First-principles data

- Ni5MgB2 (Immm): r2SCAN bulk elastic modulus 182 GPa
- PtO (P42/mmc): r2SCAN formation energy from the elements -0.40 eV per atom; vs experimental value: formation enthalpy = -71.2 kJ/mol (298 K)
- InZnAsTe (R3m): HSEsol high-frequency relative permittivity 9.51, lowest zone-center optical phonon frequency 44 1/cm, max. Gamma-point phonon frequency (incl. LO/TO splitting) 247 1/cm
- La2O (R-3m): rev-vdW-DF2 (remark: the magnetic order is undecided) largest atomic magnetic moment 0.08 μ_B, saturation magnetic polarisation Js 0.00 T, spin polarization ratio at the Fermi energy (absolute value) 0.00 %
- chalcostibite CuSbS2 (Pnma), temperature: 600, bands: hse06, doping: 19: Boltzmann transport at a constant relaxation time (r²SCAN's bands fitted to HSE06's, with spin-orbit coupling) CRTA Seebeck coefficient α at 600 K for 10¹⁹ cm⁻³ electron doping -504 μV K⁻¹, m*_cond (10¹⁹ electrons/cm³, 600 K) 0.64 m0, electron Fermi-surface complexity factor (carrier density 10¹⁹ cm⁻³, T = 600 K) 7.9, maximum n-type power factor at 600 K (τ = 10 fs) 66.9 μW/(cm K²), maximum n-type power factor along the best axis at 600 K (τ = 10 fs) 115.7 μW/(cm K²), n-type power factor anisotropy at 600 K (best-axis peak over worst-axis value at the same doping) 11.9
- Li2SiS3 (Cmc21), (100) surface: r2SCAN ionization potential (IP) 6.13 eV
- SnCuZr (Pnma): r2SCAN width of the energy window where the principal components of Re ε differ in sign 0.00 eV, C*ab 1, L* value 73.1, redness (a*) 1, CIE 1976 colour parameter b* -1, minimum plasma frequency over polarization directions 2.66 eV
- Sn2Sr3O7 (Cmcm): r2SCAN D_calc 5.97 g/cm3, ΔE vs. competing phases 1 meV/atom, cohesive energy Ec 5.22 eV per atom
- Mn6CoOs (Cmmm), (201) surface: r2SCAN surface formation energy 2.29 J/m²
- SnMnLiO4 (Imma): r²SCAN+U calculated Kane energy parameter of the lowest vertical band-to-band transition 0.11 eV, calculated optical absorption edge minus bandgap 0.16 eV, birefringence at 589 nm 0.475, refractive index at 589 nm 2.04
- Hf3Ga2 (P4/mbm): PBEsol formation energy from the elements -0.49 eV per atom
- tetragonal double perovskite TaYBa2O6: HSE06 calculated band-gap energy 5.08 eV; vs experimental value: TaYBa2O6 (Fm-3m): band gap = 4.6 eV (powder, diffuse reflectance)
- La7Nb3W4O30 (P-1): HSE06 calculated Eg (direct) 4.93 eV, calculated fundamental gap including spin–orbit effects 4.87 eV, D_calc 7.07 g/cm3, ΔE vs. competing phases 6 meV/atom
- hcp Co: phonons alone in PBEsol, with the spins held in order, at 300 K electron MFP for e-ph scattering ℓe-ph(300 K) 56.9 nm, intrinsic (phonon-limited) resistivity ρ at 300 K 2.56 μΩ·cm; vs experimental value: resistivity = 5.8 μΩ cm (bulk)
- MnCrB3(101) (Cmcm): r2SCAN surface formation energy 2.39 J/m²
- Zr4GaN3 (P63/mmc): r²SCAN, with independent particles 365 nm k value of the film 2.11, film n at 365 nm 1.49